Computed values

PBEsol predicts that ordered Sr0.5Ca0.5O2 (C2) (+3% biaxial strain in (001), no Poisson relaxation) has a calculated band-gap energy of 2.8 eV.

r2SCAN gives Cs3RbAu2P2 (Pm) (-3% biaxial strain in the (001) plane) (remark: doubtful) an average high-frequency dielectric constant of 6.273 and a mean long-wavelength refractive index of 2.505.

r2SCAN+rVV10 gives ordered GeS1.5Se0.5 (Pm) (remark: doubtful) an electron band mass of 0.43 m_e.

PBEsol+SOC gives GaCuPtMg (F-43m) a formation energy of -0.4 eV per atom.

PBEsol predicts that GaInAlCo4Ge (Pmm2) has a formation energy of -0.2 eV per atom.

r2SCAN gives As2O3 (diarsenic trioxide) (P31c) (at 2.5 gigapascals) (remark: without LO-TO splitting) a highest-frequency Γ mode without LO–TO splitting of 771 cm-1. As measured, As2O3 (P21/c) at ambient pressure has a highest zone-centre phonon of 814 cm⁻¹ (Raman).

PBEsol predicts that ordered In0.5Al0.25Ga0.25S0.5Te0.5 (Pm) has a GH of 19.26 GPa, a Young's modulus (Voigt–Reuss–Hill average) of 47.71 GPa, a maximum zone-centre vibrational frequency of the computational cell of 346.0 cm-1, an excess enthalpy over a mechanical mixture of Pm InGaSTe and Pm InAlSTe of 15.09 meV per atom, a ν (Hill average) of 0.238 and a vL (polycrystal) of 3.252 km s⁻¹.

r2SCAN+D3(BJ)+SOC predicts that 2H-VTe2 (P63/mmc) has a near-Fermi-level density of states (DOS, window half-width ≈ 0.2 eV) of 0.178 states/eV per atom, a maximum local spin moment of 1.235 Bohr magnetons and a largest magnitude of the atomic orbital moment μL of 0.010 Bohr magnetons.

PET-OMAD-S (machine-learned potential) gives Mg4BeS4Te (R3m) a frequency of the lowest Γ-point optical mode (negative values denote imaginary frequencies) of 26.72 cm-1.

PBEsol predicts that ordered Sn0.1Si0.9 (I-4) has a volume per atom of 21 Å3/atom.

PBEsol predicts that Al6InSb7 (R3m) has a formation energy of -0.1 eV per atom.

HISS predicts that ordered Al0.5In0.5NbO4 (P2) has a bulk modulus of 222 GPa.

HSE06 predicts that Sc2SiTe (R-3m) (ε_biax = +1% in the (10-10) plane) has a calculated band-gap energy of 0.0 eV.

HSE06+BSE gives AlAgCs2Cl6 (Fm-3m) (same cell size and shape as Cs2KAlCl6) a lowest direct exciton binding energy of 1.201 eV.

PET-OMat-S (machine-learned potential) gives CoTa3 (P4/mmm) (remark: without LO-TO splitting) a highest-frequency Γ mode without LO–TO splitting of 193 cm-1.

LDA gives CaPbMo2O8 (I-4) a calculated band-gap energy of 2.4 eV.